DFT results

Within LDA, an atomically thin sheet of GeBiSbTe4 (C2/m) (number of layers: 1) is found to have a conduction-band effective mass of 0.09 m_0. Within v2-sregTM, a (001) surface slab of Ir$_2$Rh (thickness ~11 Å, Co replacing the outermost Rh atoms) is found to have a magnetization M of 0.28 μB/atom. Within HSE06, a neutral iridium-on-zinc antisite defect (IrZn) (site 2 of 2) in TaIrZn$_2$ (I$\bar{4}$m2, No. 119) (32-atom simulation cell) is found to have a calculated HOMO-LUMO gap of 0.000 eV. A carbon dopant on an oxygen site (CO) (3-fold site) in GdTaO$_4$ (P2/c, No. 13) (x_C = 6.25%) was studied in PBEsol, where its net spin magnetic moment per cell equals 30 Bohr magnetons and its highest spin magnetic moment among all atomic sites equals 6.892 Bohr magnetons. Within HSE12s, a (001) slab of TlPO$_3$ (P2$_1$/c, No. 14) (12.1 Å thick layer) is found to have an EA of 2.34 eV. Within r²SCAN+D3(BJ), O substituting for S (next to 1 Nb and 2 Ta) in TaNb2WS8 (Pmm2) (1 in 16) is found to have a DOS near E$_F$ (about ±0.4 eV) of 0.457 states/eV per atom. TiGeO4 (Pmmm) was studied in DD-r²SCANH, where its calculated maximum bandgap in the neighbourhood of the Fermi energy equals 3.665 eV and its calculated HOMO-LUMO gap equals 3.665 eV. Ta$_8$Co (I4/mmm, No. 139) was studied in PBEsol, where its DOS near E$_F$ (about ±0.4 eV) equals 0.969 states/eV per atom. A selenium dopant on a tellurium site (SeTe) in PtTe (R$\bar{3}$m, No. 166) (on 1 of 26 sublattice sites) was studied in r²SCAN (remark: doubtful: it includes the strain energy of another functional's geometry), where its substitution energy equals 0.14 eV. A (10$\bar{1}$1) slab of Ag$_4$In (R$\bar{3}$m, No. 166) (7.7 Å thick layer) was studied in LDA (remark: doubtful: it includes the strain energy of another functional's geometry), where its γ$_{surf}$ equals 0.89 J m⁻². Experimentally, CrFe2Ga (Fm-3m) has a volume of 12.35 Å³/atom (diffraction). Within MACE-MPA-0 (machine-learned potential), inverse Heusler CrFe$_2$Ga is found to have a cell volume per atom of 12.6 Å³/atom. Within PET-OMAD-S (machine-learned potential), Mg3MoN3 (Cmcm) is found to have a lowest zone-center optical phonon frequency (negative if imaginary) of 140.1 cm^-1.